At the HSE06 level, ZrIr$_{5}$P (P4/mmm, no. 123) shows a K$_{0}$ of 305 GPa. According to LDA, HfRu$_{3}$B (Pm$\bar{3}$m, no. 221) has a mean density of states in a window of roughly ±0.2 eV centred on E$_{F}$ of 0.550 states/eV per atom. At the AM05 level, AgLiCdSiS$_{4}$ (I$\bar{4}$, no. 82) (remark: doubtful: it includes the strain energy of another functional's geometry) shows a formation energy per atom of -0.67 eV atom⁻¹. According to HSEsol, C54 TiSi$_{2}$ ((100) plane strained biaxially by +1.6%) has a calculated band-gap energy of 0.00 eV. When unstrained TiSi2 (Fddd) is measured, the band gap is 0 eV (a metal, no gap). At the r²SCAN+rVV10 level, RuMnTe$_{4}$ (P2/m, no. 10) shows a lowest Γ-point phonon frequency excluding acoustic modes (imaginary reported as negative) of 48.27 1/cm. At the PET-OMAD-S (machine-learned potential) level, Ta$_{8}$Al (I4/mmm, no. 139) ((001) plane strained biaxially by +1%) shows a cell volume per atom of 17.6 Å^3/atom. At the PET-OMat-S (machine-learned potential) level, Co$_{2}$RuSi$_{2}$ (I4/mmm, no. 139) shows an elastic modulus C$_{44}$ of 22.13 GPa, a Poisson's ratio from the Hill-averaged bulk and shear moduli of 0.422, a polycrystalline P-wave velocity of 5.708 km/s, a shear sound speed (polycrystalline) of 2.096 km/s and a Debye temperature Θ$_{D}$ from the average sound velocity of 306.1 K. According to rVV10, In4TeSe2S (Cm) (-4.5% biaxial strain in the (100) plane, other dimensions held) has a lowest Γ-point phonon frequency excluding acoustic modes (imaginary reported as negative) of 37.07 1/cm. According to PET-OMat-S (machine-learned potential), Zr$_{2}$FeHg (P4/mmm, no. 123) has an elastic modulus C$_{44}$ of 14.04 GPa, a Poisson's ratio from the Hill-averaged bulk and shear moduli of 0.397, a polycrystalline P-wave velocity of 3.713 km/s, a shear sound speed (polycrystalline) of 1.534 km/s and a Debye temperature Θ$_{D}$ from the average sound velocity of 193.2 K. According to PBEsol+DMFT, BVO$_{4}$ (I4$_{1}$/amd, no. 141) has a calculated band-gap energy of 1.91 eV. According to B1WC, In$_{2}$AlBAs$_{4}$ (Amm2, no. 38) has a cell volume per atom of 22.4 Å^3/atom. At the BEEF-vdW level, CaMo$_{2}$O$_{4}$ (I4$_{1}$/amd, no. 141) shows a calculated smallest direct gap of 0.423 eV.